Simulation summary

Calculations on Al2SbF [P-6m2] (on the lattice of Ga2SbF) with r2SCAN+rVV10 yield a DOS within ~0.2 eV of E_F of 0.496 states/eV per atom.
With LDA, we obtain for Ga2TeSe [P-6m2, no. 187] ((0001) biaxial strain, ε = +1.2%) an E_strain of 2.060 meV per atom and a mean in-plane stress (negative in compression) of 1.078 GPa.
With r2SCAN, we obtain for Ti3Hf2C2N3 [Imm2, no. 44] ((001) biaxial strain, ε = -1%) a maximum distance from Hf to its first-shell neighbors of 2.313 angstrom and an ε_⊥ (normal to the (001) plane) of 0.541 %.
Calculations on BaCaFeH6 [F-43m, no. 216] with LDA yield an atomic volume of 11.1 Å³/atom.
Calculations on MgCd [Pm-3m, no. 221] with r2SCAN+rVV10 yield a theoretical energy gap of 0.00 eV.
Calculations on Zr2NbWC4 [C2/m, no. 12] (uniaxially strained by +1.2% along [100]) with r2SCAN yield a lattice parameter a of 10.85 angstrom, a b lattice parameter of 3.200 angstrom, a lattice parameter c of 5.547 angstrom, a density ρ of 8.882 g cm⁻³, a mean NN distance of 2.246 angstrom and a shortest Zr nearest-neighbour distance of 2.317 angstrom.
Calculations on Rb5AgTe3 [P-62m] with PBEsol yield an atomic volume of 47.3 Å³/atom.
Calculations on AuAlTe2 [R-3m] with PBE yield an atomic volume of 24.6 Å³/atom.
Calculations on InGa3Se2S2 [P3m1, no. 156] with PET-OMat-S+D3(BJ) (machine-learned potential) yield a lowest zone-center optical phonon frequency (negative if imaginary) of 21.15 cm-1.
Calculations on CuPt-ordered GaAlAs2 with SCAN yield an atomic volume of 22.8 Å³/atom.
Experiment gives unstrained ZnF2 (P42/mnm) a volume of 11.56 Å³/atom (diffraction). With LDA, we obtain for tetragonal zinc(II) fluoride (uniaxially strained by +1.5% along [001]) an atomic volume of 11.2 Å³/atom.
With MACE-MPA-0 (machine-learned potential), we obtain for CdPtSe2 [P-3m1, no. 164] (remark: doubtful: it relaxed to a cell whose proportions differ from the given one's by over 8%) an atomic volume of 26.3 Å³/atom.
In experiments on Ba2ZrTiO6 (alloy, Pm-3m) at ambient pressure, the band gap is 3.3 eV (diffuse reflectance). Calculations on Ba2ZrTiO6 [Pmm2, no. 25] (P = 3 GPa) with HSE03 yield a theoretical energy gap of 3.65 eV.
With PBE, we obtain for TiRuSi [Pnma, no. 62] a theoretical energy gap of 0.00 eV.
With PBE, we obtain for Cr3Au4Cu6 [P6_3/mmc, no. 194] a maximum spin magnetic moment on a single atom of 3.340 Bohr magnetons.
With PBEsol, we obtain for stannite copper manganese tin selenide [I-42m, no. 121] an atomic volume of 22.9 Å³/atom.